Calculated properties

crystal; space group; system; functional; remark; result; lab value
ScNbO4; P-4m2, no. 115; pressurized to 6 GPa; PBEsol; -; relative volume variation -2.994 %; -
SiO2; P1, no. 1; +1% biaxial strain parallel to (001), zero out-of-plane strain; HSE06@PBE; -; theoretical Eg^dir 7.417 eV; unstrained SiO2 (P42/mnm): optical gap 8.75 eV (single crystal, 290 K, optical absorption threshold)
A7 Sb; -; pressurized to 3 GPa; LDA+SOC; doubtful; DOS within ~0.2 eV of EF 0.108 states/eV per atom; -
ScCl3; R-3, no. 148; +4.5% (0001) biaxial strain; LDA; doubtful; effective mass of electrons 5.70 m_e; -
ordered Ga0.75Al0.25N; P3m1, no. 156; shear strain of +2.4% between the [0001] and [1-100] directions; PBEsol; -; "energy difference ΔE with respect to the unstrained lattice 1.896 meV/atom; shearing stress 2.268 GPa"; -
Mn2GaAlIn2; P4mm, no. 99; -; r2SCAN; not the ground state; cell volume per atom 18.6 Å^3/atom; -
Yb2Ti2O7; Fd-3m, no. 227; +4.5% biaxial strain parallel to (001), zero out-of-plane strain; PET-OMat-S+D3(BJ) (machine-learned potential); -; "energy difference ΔE with respect to the unstrained lattice 62.47 meV/atom; average in-plane normal stress (+ tensile, − compressive) 17.73 GPa"; -
Zn2InAl3O8; Cm; -; PBE0@PBE; doubtful: the step to a band edge, which was taken from another method's bands, may not hold here; theoretical bandgap energy 4.67 eV; -
Ni2Cu2Al; I4/mmm, no. 139; -; SevenNet-l3i5 (machine-learned potential); doubtful: it relaxed to a cell whose proportions differ from the given one's by over 8%; cell volume per atom 11.7 Å^3/atom; -
MnP-type NiSi; -; +2.4% (001) biaxial strain; LDA; -; cell volume per atom 11.7 Å^3/atom; unstrained NiSi (Pnma): volume 12.10 Å³/atom (diffraction)
delafossite CuInO2; -; -; PBEsol; -; "second-order elastic constant C33 337.9 GPa; second-order elastic constant C44 17.99 GPa; VRH Poisson's ratio 0.374; polycrystalline longitudinal elastic wave velocity vl 5.362 km/s; shear sound speed (polycrystalline) 2.406 km/s; Debye temperature derived from elastic moduli 338.1 K"; -
ordered In0.25Al0.75N; P3m1, no. 156; -; PBE; -; ε(0) 10.0; -